r²SCAN-L run on cubic ZnTe in #216 finished: lattice parameter a = 6.128 angstrom; vs measured: a = 6.13 Å (zincblende, 300 K)
revPBE+D3 run on monoclinic CoPS3 in #12 finished: lattice parameter a = 5.695 angstrom, lattice constant b = 9.850 angstrom, lattice constant c = 6.063 angstrom, angle between the a and c axes = 108.32 degrees; vs measured: a = 5.901 Å (on the paper's own axes)
PBE0 run on RuB2-type OsB2 finished: lattice parameter a = 2.853 angstrom, lattice constant b = 4.668 angstrom, lattice constant c = 4.071 angstrom; vs measured: a = 4.684, b = 2.871, c = 4.075 Å (on the paper's own axes)
HSE06 run on 2-MnP4 finished: lattice parameter a = 5.070 angstrom, lattice constant b = 5.783 angstrom, lattice constant c = 5.827 angstrom, α = 107.44 degrees, angle between the a and c axes = 115.95 degrees, interaxial angle gamma = 93.79 degrees; vs measured: a = 5.861, b = 5.104, c = 5.836 Å (diffraction, on the paper's own axes)